Na3BO3 (P21/c): theory against experiment

### Volume
| source | value | notes |
|---|---|---|
| experiment | 12.18 Å³/atom | diffraction |
| a learned potential, on a structure that the potential relaxed and DFT didn't, by a learned potential, on a structure that it relaxed and DFT didn't | 11.88 Å³/atom | calculated |